DFT results

PET-OMAD-S (machine-learned potential) gives Mg2La (space group Fd-3m, cubic) a lowest zone-center optical phonon frequency (negative if imaginary) of 41.81 cm^-1.
PBEsol predicts that anatase TiO2 (space group I41/amd) (+4.5% biaxial strain in the (110) plane) has a lowest zone-center optical phonon frequency (negative if imaginary) of 106.8 cm^-1, an average lattice thermal conductivity at 300 K of 6.071 W/m-K, a κ_L perpendicular to c at 300 K of 7.230 W/m-K, a κ_L,c(300 K) of 3.754 W/m-K and a mean phonon thermal conductivity κ_ph at 300 K, excluding phonon-isotope scattering of 6.082 W/m-K. Experiment gives TiO2 (I41/amd) a thermal conductivity of 13.9 W/(m K) (film, 345 nm, in the basal plane, 295 K, beam-offset time-domain thermoreflectance) and a thermal conductivity of 4.3 W/(m K) (film, 345 nm, along c, 295 K, time-domain thermoreflectance). Experiment gives TiO2 (anatase, I41/amd) a thermal conductivity of 5.7 W/(m K) (300 nm polycrystalline sputtered film, through-thickness, electrical conductivity below 3 S/m, pulsed light heating thermoreflectance).